LiAlS2 (P-4m2), temperature: 300 by DFT (r2SCAN) → lattice thermal conductivity along c at 300 K by the Boltzmann equation in r2SCAN 17.91 W/(m K)
BeGa2O4 (No. 122) by hybrid DFT (HSE06) → computed least direct gap 4.76 eV
TaNbN3 (No. 148), (10-14) slab by DFT (r2SCAN) → work function 4.64 eV
ZnSnO2 (Pmn21) by r²SCAN+rVV10 → formation energy -1.48 eV/atom
K2Na2BeP2 (No. 12), temperature: 300 by hybrid DFT (HSE06) → lattice thermal conductivity along c at 300 K by the Boltzmann equation in HSE06 1.75 W/(m K)
silicon nitride (No. 176) by DFT (r2SCAN) → volume 10.8 Å³/atom [experiment: Si3N4 (P63): volume = 10.36 Å³/atom (diffraction)]
CaScAsF2 (No. 156) by DFT (r2SCAN) → shear modulus 38 GPa, Young's modulus 98 GPa
brownmillerite-type La2Co2O5 by r²SCAN+U → bulk modulus 118 GPa
Ti5V2MnFe16Si8 (No. 139) by DFT (r2SCAN) → volume 11.1 Å³/atom
OsAlP (No. 41) by hybrid DFT (HSE06) → computed least direct gap 1.35 eV
V3Cr3Al2 (No. 230) by DFT (r2SCAN) (remark: the magnetic order is undecided) → largest atomic moment 2.14 μB, magnetisation 0.20 T, size of the spin polarisation at Fermi level 6 %
MgMnB4 (No. 55) by hybrid DFT (HSE06) (remark: the magnetic order is undecided) → largest atomic moment 1.99 μB, magnetisation 0.00 T
beta-KSiH3 (Pnma) by hybrid DFT (HSE06) → computed band gap 3.24 eV
Li2VO2 (P-3m1) by r²SCAN+U → computed band gap 2.91 eV
TlNi4O8 (I4/m) by DFT (r2SCAN) → largest atomic moment 0.31 μB, magnetisation 0.09 T, size of the spin polarisation at Fermi level 100 %, lead of parallel spins over the best other order 7 meV per magnetic atom
2H-AuAlO2 (P63/mmc), pair: Al Au by a learned potential → cost of the cheapest exchange of two atoms by a learned potential, in cells that it relaxed and DFT didn't 7.81 eV, height of the lowest other order in the smallest cells, or in any if it lies clearly below the crystal, by a learned potential, in cells that it relaxed and DFT didn't 478 meV per atom